Calculated properties

r2SCAN predicts that CaYMgZn (#99) has an unscreened plasma energy of the conduction electrons of 3.90 eV, a smallest eigenvalue of the unscreened plasma frequency tensor of 3.80 eV, a position of the lowest plasmon resonance of 11.56 eV, a −ε1/ε2 at 633 nm of 0.33, an absorptance averaged over the solar spectrum in the opaque limit of 40 % and a visible transmittance T_vis at a film thickness of 10 nm of 35 %. r2SCAN predicts that La6CN2F3 (#12) has an unscreened plasma energy of the conduction electrons of 3.49 eV, a smallest eigenvalue of the unscreened plasma frequency tensor of 2.32 eV, a position of the lowest plasmon resonance of 11.61 eV, a −ε1/ε2 at 633 nm of 0.72, an absorptance averaged over the solar spectrum in the opaque limit of 45 % and a visible transmittance T_vis at a film thickness of 10 nm of 69 %. r2SCAN gives Zr3NbPd2 (#123) an unscreened plasma energy of the conduction electrons of 4.35 eV, a smallest eigenvalue of the unscreened plasma frequency tensor of 3.58 eV, a position of the lowest plasmon resonance of 11.54 eV, a −ε1/ε2 at 633 nm of 0.55, an absorptance averaged over the solar spectrum in the opaque limit of 34 % and a visible transmittance T_vis at a film thickness of 10 nm of 27 %. r2SCAN+rVV10 gives Sn4SbSe3 (#139) an unscreened plasma energy of the conduction electrons of 3.52 eV, a smallest eigenvalue of the unscreened plasma frequency tensor of 2.64 eV, a position of the lowest plasmon resonance of 15.43 eV, a −ε1/ε2 at 633 nm of 0.02, an absorptance averaged over the solar spectrum in the opaque limit of 36 % and a visible transmittance T_vis at a film thickness of 10 nm of 12 %. r2SCAN predicts that HfZr9Al2 (#123) has an unscreened plasma energy of the conduction electrons of 2.91 eV, a smallest eigenvalue of the unscreened plasma frequency tensor of 2.51 eV, a position of the lowest plasmon resonance of 16.33 eV, a −ε1/ε2 at 633 nm of 0.20, an absorptance averaged over the solar spectrum in the opaque limit of 37 % and a visible transmittance T_vis at a film thickness of 10 nm of 21 %. r2SCAN gives MoRhP (#62) an unscreened plasma energy of the conduction electrons of 2.36 eV, a smallest eigenvalue of the unscreened plasma frequency tensor of 1.91 eV, an absorptance averaged over the solar spectrum in the opaque limit of 44 %, a visible transmittance T_vis at a film thickness of 10 nm of 16 % and a ⟨ε2^inter⟩ (800–2500 nm) of 36. r2SCAN predicts that Zr2Cu3 (#129) has an unscreened plasma energy of the conduction electrons of 3.32 eV, a smallest eigenvalue of the unscreened plasma frequency tensor of 2.15 eV, a position of the lowest plasmon resonance of 14.21 eV, an absorptance averaged over the solar spectrum in the opaque limit of 44 %, a visible transmittance T_vis at a film thickness of 10 nm of 19 % and a hyperbolic bandwidth of 0.00 eV. r2SCAN predicts that CaPd4Ag2 (I4/mmm) has an unscreened plasma energy of the conduction electrons of 4.18 eV, a smallest eigenvalue of the unscreened plasma frequency tensor of 3.87 eV, a position of the lowest plasmon resonance of 7.41 eV, a −ε1/ε2 at 633 nm of 0.06, an absorptance averaged over the solar spectrum in the opaque limit of 43 % and a visible transmittance T_vis at a film thickness of 10 nm of 33 %. r2SCAN gives BaCa2Ag2In2 (#166) an unscreened plasma energy of the conduction electrons of 3.38 eV, a smallest eigenvalue of the unscreened plasma frequency tensor of 0.99 eV, a position of the lowest plasmon resonance of 9.32 eV, a −ε1/ε2 at 633 nm of 0.49, an absorptance averaged over the solar spectrum in the opaque limit of 43 % and a visible transmittance T_vis at a film thickness of 10 nm of 42 %. r2SCAN gives Rh4Zn2InGa (#123) an unscreened plasma energy of the conduction electrons of 5.67 eV, a smallest eigenvalue of the unscreened plasma frequency tensor of 5.53 eV, a position of the lowest plasmon resonance of 13.97 eV, an absorptance averaged over the solar spectrum in the opaque limit of 43 %, a visible transmittance T_vis at a film thickness of 10 nm of 25 % and a hyperbolic bandwidth of 0.00 eV. r2SCAN predicts that BaYPdS3 (#63) has an unscreened plasma energy of the conduction electrons of 1.88 eV, a smallest eigenvalue of the unscreened plasma frequency tensor of 1.16 eV, a position of the lowest plasmon resonance of 1.30 eV, a width of the transparent region above the plasmon frequency of 0.06 eV, an absorptance averaged over the solar spectrum in the opaque limit of 75 % and a visible transmittance T_vis at a film thickness of 10 nm of 79 %. r2SCAN predicts that MgTi4InC2 (#187) has an unscreened plasma energy of the conduction electrons of 3.60 eV, a smallest eigenvalue of the unscreened plasma frequency tensor of 1.55 eV, a position of the lowest plasmon resonance of 13.36 eV, an absorptance averaged over the solar spectrum in the opaque limit of 48 %, a visible transmittance T_vis at a film thickness of 10 nm of 27 % and a hyperbolic bandwidth of 0.00 eV. r2SCAN gives Ta4WMo5 (#123) an unscreened plasma energy of the conduction electrons of 7.33 eV, a smallest eigenvalue of the unscreened plasma frequency tensor of 6.85 eV, a position of the lowest plasmon resonance of 11.69 eV, a −ε1/ε2 at 633 nm of 0.18, an absorptance averaged over the solar spectrum in the opaque limit of 35 % and a visible transmittance T_vis at a film thickness of 10 nm of 23 %. r2SCAN predicts that ZrTi4Ru5 (P4/mmm) has an unscreened plasma energy of the conduction electrons of 4.43 eV, a smallest eigenvalue of the unscreened plasma frequency tensor of 4.15 eV, a position of the lowest plasmon resonance of 11.01 eV, an absorptance averaged over the solar spectrum in the opaque limit of 43 %, a visible transmittance T_vis at a film thickness of 10 nm of 11 % and a hyperbolic bandwidth of 0.00 eV. r2SCAN predicts that La2HfPt4Ge3 (P-4m2) has an unscreened plasma energy of the conduction electrons of 3.00 eV, a smallest eigenvalue of the unscreened plasma frequency tensor of 2.39 eV, a position of the lowest plasmon resonance of 14.62 eV, an absorptance averaged over the solar spectrum in the opaque limit of 49 %, a visible transmittance T_vis at a film thickness of 10 nm of 35 % and a hyperbolic bandwidth of 0.00 eV. r2SCAN gives La5ScAg4 (#123) an unscreened plasma energy of the conduction electrons of 3.38 eV, a smallest eigenvalue of the unscreened plasma frequency tensor of 2.24 eV, a position of the lowest plasmon resonance of 10.82 eV, a −ε1/ε2 at 633 nm of 0.25, an absorptance averaged over the solar spectrum in the opaque limit of 39 % and a visible transmittance T_vis at a film thickness of 10 nm of 31 %. r2SCAN gives La2Ni3PtSi4 (#115) an unscreened plasma energy of the conduction electrons of 4.29 eV, a smallest eigenvalue of the unscreened plasma frequency tensor of 3.10 eV, a position of the lowest plasmon resonance of 15.65 eV, an absorptance averaged over the solar spectrum in the opaque limit of 45 %, a visible transmittance T_vis at a film thickness of 10 nm of 31 % and a hyperbolic bandwidth of 0.00 eV. r2SCAN+rVV10 gives BaCuAgSb2 (#119) an unscreened plasma energy of the conduction electrons of 2.61 eV, a position of the lowest plasmon resonance of 11.90 eV, an absorptance averaged over the solar spectrum in the opaque limit of 53 %, a visible transmittance T_vis at a film thickness of 10 nm of 29 %, a hyperbolic bandwidth of 0.00 eV and a ⟨ε2^inter⟩ (800–2500 nm) of 17. r2SCAN+rVV10 gives Cs3In2Br7 (#139) an unscreened plasma energy of the conduction electrons of 2.34 eV, a smallest eigenvalue of the unscreened plasma frequency tensor of 0.05 eV, a position of the lowest plasmon resonance of 1.52 eV, an interband transition threshold of 3.41 eV, a width of the transparent region above the plasmon frequency of 1.90 eV and an absorptance averaged over the solar spectrum in the opaque limit of 70 %. r2SCAN gives CrMnAs (#216) an unscreened plasma energy of the conduction electrons of 4.37 eV, a position of the lowest plasmon resonance of 16.12 eV, an absorptance averaged over the solar spectrum in the opaque limit of 54 %, a visible transmittance T_vis at a film thickness of 10 nm of 36 % and a ⟨ε2^inter⟩ (800–2500 nm) of 12. r2SCAN predicts that AgAu (#51) has an unscreened plasma energy of the conduction electrons of 8.21 eV, a smallest eigenvalue of the unscreened plasma frequency tensor of 7.91 eV, a −ε1/ε2 at 633 nm of 4.3, an absorptance averaged over the solar spectrum in the opaque limit of 17 %, a visible transmittance T_vis at a film thickness of 10 nm of 56 % and a hyperbolic bandwidth of 0.00 eV. Experimentally, Au0.5Ag0.5 (alloy, Fm-3m) has a plasma energy of 9.02 eV (film, Drude term of a Drude plus two-critical-point model). r2SCAN gives YCu11Zn (#12) an unscreened plasma energy of the conduction electrons of 5.33 eV, a smallest eigenvalue of the unscreened plasma frequency tensor of 4.36 eV, a position of the lowest plasmon resonance of 11.38 eV, a −ε1/ε2 at 633 nm of 1.1, an absorptance averaged over the solar spectrum in the opaque limit of 25 % and a visible transmittance T_vis at a film thickness of 10 nm of 32 %. r2SCAN predicts that GdAl2Si2 (#164) has an unscreened plasma energy of the conduction electrons of 4.43 eV, a smallest eigenvalue of the unscreened plasma frequency tensor of 1.84 eV, a position of the lowest plasmon resonance of 15.47 eV, an absorptance averaged over the solar spectrum in the opaque limit of 49 %, a visible transmittance T_vis at a film thickness of 10 nm of 25 % and a hyperbolic bandwidth of 0.21 eV. r2SCAN predicts that HfZr4N (#15) has an unscreened plasma energy of the conduction electrons of 2.20 eV, a smallest eigenvalue of the unscreened plasma frequency tensor of 1.71 eV, a position of the lowest plasmon resonance of 17.15 eV, an absorptance averaged over the solar spectrum in the opaque limit of 43 %, a visible transmittance T_vis at a film thickness of 10 nm of 21 % and a hyperbolic bandwidth of 0.00 eV. r2SCAN+rVV10 predicts that La3Bi2Te (#71) has an unscreened plasma energy of the conduction electrons of 3.31 eV, a smallest eigenvalue of the unscreened plasma frequency tensor of 3.25 eV, a position of the lowest plasmon resonance of 0.96 eV, a width of the transparent region above the plasmon frequency of 0.35 eV, an absorptance averaged over the solar spectrum in the opaque limit of 64 % and a visible transmittance T_vis at a film thickness of 10 nm of 40 %. r2SCAN gives Ca2YAu6 (C2/m) an unscreened plasma energy of the conduction electrons of 3.88 eV, a smallest eigenvalue of the unscreened plasma frequency tensor of 3.37 eV, a position of the lowest plasmon resonance of 10.84 eV, a −ε1/ε2 at 633 nm of 0.30, an absorptance averaged over the solar spectrum in the opaque limit of 41 % and a visible transmittance T_vis at a film thickness of 10 nm of 33 %. r2SCAN predicts that CaRhGe2 (#71) has an unscreened plasma energy of the conduction electrons of 3.25 eV, a smallest eigenvalue of the unscreened plasma frequency tensor of 2.11 eV, a position of the lowest plasmon resonance of 15.71 eV, a −ε1/ε2 at 633 nm of 0.23, an absorptance averaged over the solar spectrum in the opaque limit of 43 % and a visible transmittance T_vis at a film thickness of 10 nm of 34 %. r2SCAN predicts that Pd4Zn (#43) has an unscreened plasma energy of the conduction electrons of 2.96 eV, a smallest eigenvalue of the unscreened plasma frequency tensor of 2.79 eV, a −ε1/ε2 at 633 nm of 0.25, an absorptance averaged over the solar spectrum in the opaque limit of 36 %, a visible transmittance T_vis at a film thickness of 10 nm of 21 % and a hyperbolic bandwidth of 0.00 eV. r2SCAN gives BaRh2In2 (C2/m) an unscreened plasma energy of the conduction electrons of 2.77 eV, a smallest eigenvalue of the unscreened plasma frequency tensor of 2.36 eV, a position of the lowest plasmon resonance of 10.15 eV, a −ε1/ε2 at 633 nm of 0.28, an absorptance averaged over the solar spectrum in the opaque limit of 40 % and a visible transmittance T_vis at a film thickness of 10 nm of 27 %. r2SCAN predicts that HfNbSi (#62) has an unscreened plasma energy of the conduction electrons of 3.16 eV, a smallest eigenvalue of the unscreened plasma frequency tensor of 2.76 eV, a position of the lowest plasmon resonance of 19.14 eV, an absorptance averaged over the solar spectrum in the opaque limit of 45 %, a visible transmittance T_vis at a film thickness of 10 nm of 22 % and a hyperbolic bandwidth of 0.00 eV. r2SCAN predicts that TaV6W5 (#71) has an unscreened plasma energy of the conduction electrons of 6.73 eV, a smallest eigenvalue of the unscreened plasma frequency tensor of 6.33 eV, a position of the lowest plasmon resonance of 16.35 eV, an absorptance averaged over the solar spectrum in the opaque limit of 36 %, a visible transmittance T_vis at a film thickness of 10 nm of 18 % and a hyperbolic bandwidth of 0.00 eV. r2SCAN predicts that UCoGa (#189) has an unscreened plasma energy of the conduction electrons of 2.56 eV, a smallest eigenvalue of the unscreened plasma frequency tensor of 2.16 eV, a position of the lowest plasmon resonance of 15.89 eV, an absorptance averaged over the solar spectrum in the opaque limit of 41 %, a visible transmittance T_vis at a film thickness of 10 nm of 17 % and a hyperbolic bandwidth of 0.00 eV.